1. Ti2Pt2GeSi (R3m): DFT (PBEsol) me* 0.54 m₀
2. B2 Mo2 Pt1 (Immm): DFT (PBEsol) volume 11.3 Å3/atom
3. RhCu5 (R32): DFT (PBEsol) (remark: without LO-TO splitting) highest-frequency Γ mode without LO–TO splitting 266 cm-1
4. F4 Ge1 (I-43m), at 3 GPa: vdW-DF3-opt1 volume 13.1 Å3/atom [measured: F4 Ge1 (I-43m) at ambient pressure: volume 16.50 Å³/atom (diffraction)]
5. ordered Sc0.625In0.375N (R-3m): DFT (r2SCAN) calculated density 5.970 g cm⁻³, average nearest-neighbor distance 2.263 Å, lattice constant a 3.239 Å, c 62.58 Å, average distance from the In site to its 6 nearest neighbors 2.317 Å
6. coloradoite (HgTe), -1.5% uniaxial strain along [110]: PET-MAD-S 1.6 (machine-learned potential) lattice thermal conductivity at 300 K, averaged over x, y and z 1.316 W/mK, isotopically pure lattice thermal conductivity κ_pure at 300 K, averaged over x, y and z 1.320 W/mK [measured: unstrained HgTe (zincblende, F-43m): thermal conductivity 2.1 W/(m K) (polycrystal, 293 K, lattice part)]
7. ordered Si0.75Ge0.25O2 (Pmmm): DFT (r2SCAN) low-frequency dielectric constant 11.5
8. Sc2Au2CuAg (I4/mmm): optB86b-vdW N(E) within ~0.4 eV of EF 0.377 states/eV per atom
9. Ti4NiAl (I422): hybrid DFT (HSE06) volume 15.8 Å3/atom
10. Al3 Cu1 La3 Si2 (P-62m): MS1 formation energy -0.54 eV atom⁻¹
11. Cd2 O4 Zr1 (Pbam): DFT (r2SCAN) volume 13.1 Å3/atom
12. Ba2 Ca1 O3 S3 Zn3 (R3): hybrid DFT (HSE06) frequency of the highest optical mode at Γ in the computed cell 537.6 cm-1, ΔE_mix vs. P3m1 BaZnOS and P3m1 CaZnOS -2.089 meV/atom
13. LiIrTe2 (P-3m1), +2.25% shear strain between [11-20] and [1-100]: PET-OMAD-S (machine-learned potential) lowest zone-centre optic mode frequency (negative when imaginary) 143.2 cm-1
14. Sc3HfZr2Ni6 (C2/m): DFT (r2SCAN) volume 15.9 Å3/atom
15. As1 Ga2 In2 P2 Sb1 (Pm): DFT (PBEsol) volume 25.3 Å3/atom
16. C3 Mo2 W1 (Cm): r2SCAN+SOC N(E) within ~0.2 eV of EF 0.183 states/eV per atom
17. Ca1 Sn1 Zn1 (P6_3/mmc): PET-OMAD-S (machine-learned potential) formation energy -0.52 eV atom⁻¹
18. Br3 Cl1 K1 O1 V1 (P1): rVV10 formation energy -1.66 eV atom⁻¹
19. F6 Li1 Mo1 Na2 (Fm-3m): DFT-LDA magnetization M 0.30 μ_B/atom
20. S5 Sn1 Te1 W2 (Cm): DFT (r2SCAN) me* 1.29 m₀
21. In1 Li1 Na4 O4 (C2): DFT (r2SCAN) (remark: doubtful) mh* (harmonic average over directions) 1.822 m₀
22. InGaSe2 (Cm): HSE06+D3(BJ) calculated energy gap 1.46 eV
23. Ag6N2O6SeS (R3): DFT (PBEsol) volume 14.4 Å3/atom
24. Ag1 Cu1 Ga2 Se4 (I-42m): BEEF-vdW formation energy -0.44 eV atom⁻¹
25. Ba2AuSb (Fm-3m): hybrid DFT (HSE06) (remark: doubtful: it includes the strain energy of another functional's geometry) formation energy -1.04 eV atom⁻¹
26. Cu5 V1 (Cmmm): DFT (PBEsol) (remark: not the ground state) calculated density 8.622 g cm⁻³, average nearest-neighbor distance 2.519 Å, lattice constant a 3.697 Å, b lattice parameter 10.67 Å, c 3.601 Å, average distance from the Cu site to its 12 nearest neighbors 2.557 Å
27. Ga5PBi3Sb (R3m): N12 volume 29.0 Å3/atom
28. Re1 Sn4 (I4/mmm): DFT (r2SCAN) speed of sound (shear waves, polycrystal) 2.239 km/s, Debye temperature ΘD from the average sound velocity 253.9 K
29. S3 Zr1 (P2_1/m), -1.5% uniaxial strain along [010]: DFT-LDA energy difference ΔE with respect to the unstrained lattice 2.287 meV/atom, uniaxial stress (+ tensile, − compressive) -2.338 GPa
30. Cr1 Mn1 Ta2 (P4/mmm): BEEF-vdW (remark: without LO-TO splitting) highest-frequency Γ mode without LO–TO splitting 300 cm-1
31. Al4 Ru1 (P-6m2): PBEsol+DMFT largest lasting magnetic moment of any d shell in the paramagnetic regime 0.064 μ_B, maximum instantaneous local moment of a d shell 1.431 μ_B, quasiparticle mass enhancement 1.065
32. Au1 Ir1 Sr4 (P4/mmm): PET-OMat-S (machine-learned potential) c44 8.03 GPa, Poisson's ratio νH in the Hill approximation 0.305, longitudinal wave velocity of the polycrystalline aggregate 2.893 km/s, speed of sound (shear waves, polycrystal) 1.531 km/s, Debye temperature ΘD from the average sound velocity 156.2 K